{"compound": "CrCu2GeSe4", "space_group": "#121", "system": "using the Cu2CrSiSe4 cell parameters", "method": "r2SCAN meta-GGA", "theoretical band gap [eV]": 0.00}
{"compound": "CdAl2O4", "space_group": "R3m", "method": "DFT (PBEsol)", "energy of formation [eV/atom]": -2.46, "measured": "CdAl2O4 (Fd-3m): formation enthalpy -1917 kJ/mol (298 K, Kubaschewski's thermochemical tables)"}
{"compound": "C3H12GaN", "space_group": "#160", "system": "2 GPa", "method": "HSE06+D3", "volume [Å³/atom]": 8.1, "measured": "C3H12GaN (R3m) at ambient pressure: volume 9.78 Å³/atom (150 K, diffraction)"}
{"compound": "AlGaIn4N6", "space_group": "#143", "method": "LAK", "volume [Å³/atom]": 14.3}
{"compound": "NiCdO2", "space_group": "#47", "method": "r2SCAN meta-GGA", "net moment [μB/atom]": 0.00}
{"compound": "V5NiSi2", "space_group": "P-4m2", "method": "r²SCAN-L", "density of states within about 0.2 eV of the Fermi level [states/eV per atom]": 1.084}
{"compound": "Pt4Sr3BaTe4", "space_group": "#12", "system": "uniaxial [010] strain of +1%", "method": "r²SCAN+D3(BJ)-ATM", "volume [Å³/atom]": 26.9}
{"compound": "FeTiSi2", "space_group": "#225", "method": "OFR2", "density of states within about 0.2 eV of the Fermi level [states/eV per atom]": 0.713, "mean Fermi velocity [10⁵ m/s]": 3.201, "spin polarisation near the Fermi level [%]": 36.00, "largest spin moment on one atom [μB]": 1.046}
{"compound": "indium telluride chloride (InTeCl)", "space_group": "#12", "method": "rev-vdW-DF2", "remark": "doubtful: the cells may differ in a second way, such as a distortion that only some of them made, so their differences needn't come from the stated change", "hole mass (harmonic mean over directions) [m_e]": 0.375}
{"compound": "Al3Rh3PtCo", "space_group": "#99", "method": "MS-PBEl", "volume [Å³/atom]": 13.1}
{"compound": "Sn4La3Ge2", "space_group": "#12", "method": "r2SCAN meta-GGA", "mean distance from the Sn site to its 3 nearest neighbours [Å]": 2.905}
{"compound": "hexagonal dichromium nitride", "method": "HSE06 hybrid DFT", "density of states within about 0.2 eV of the Fermi level [states/eV per atom]": 0.601}
{"compound": "wadsleyite (magnesium orthosilicate)", "space_group": "#74", "system": "10 GPa", "method": "DFT (PBEsol)", "onset of strong absorption (10 per μm) [eV]": 6.615, "reflectance at 589 nm [%]": 7.673, "refractive index at 589 nm": 1.766, "extinction coefficient at 589 nm": 0.000, "refractive index at 193 nm": 2.044, "extinction coefficient at 193 nm": 0.133, "measured": "Mg2SiO4 (beta, Imma) at ambient pressure: refractive index 1.702 (mean index of birefringent phase)"}
{"compound": "B2 IrAl", "space_group": "Pm-3m", "system": "+1.5% biaxial strain in the (111) plane, other dimensions held", "method": "GW (G0W0@PBE)", "remark": "doubtful", "mean Fermi velocity [10⁵ m/s]": 4.081}
{"compound": "Cd8S3O2SeTe2", "space_group": "#25", "method": "SevenNet-l3i5 (machine-learned potential)", "volume [Å³/atom]": 26.1}
{"compound": "GeSi5", "space_group": "Fmm2", "method": "HSE06 hybrid DFT", "theoretical band gap [eV]": 0.73}
{"compound": "CuNb2", "space_group": "#194", "system": "10 GPa", "method": "r2SCAN meta-GGA", "volume [Å³/atom]": 15.2}
{"compound": "C48H26N20", "space_group": "#2", "method": "HISS", "remark": "doubtful: the gap is so narrow that the bands may be crossed or inverted", "theoretical smallest direct gap [eV]": 0.172}
{"compound": "SnMnLi2S4", "space_group": "#7", "method": "PBEsol+U", "mean electron mass [m_e]": 0.83}
{"compound": "SrHg4As2", "space_group": "#166", "system": "uniaxial [11-20] strain of -0.8%", "method": "DFT (PBEsol)", "remark": "doubtful", "energy relative to the unstrained cell [meV/atom]": 0.144}
{"compound": "Co3Ir", "space_group": "Immm", "method": "DFT (PBEsol)", "density of states within about 0.2 eV of the Fermi level [states/eV per atom]": 1.529, "mean Fermi velocity [10⁵ m/s]": 2.338, "spin polarisation near the Fermi level [%]": -59.38, "largest spin moment on one atom [μB]": 1.786}
{"compound": "Ga2Cd", "space_group": "#139", "method": "r2SCAN meta-GGA", "volume [Å³/atom]": 19.3}
{"compound": "Rh2NbMg", "space_group": "#225", "method": "HSE06 hybrid DFT", "energy of formation [eV/atom]": -0.66}
{"compound": "In3NaSb2Te2", "space_group": "#115", "system": "using the AgIn3Sb2Te2 cell parameters", "method": "r2SCAN meta-GGA", "theoretical band gap [eV]": 0.67}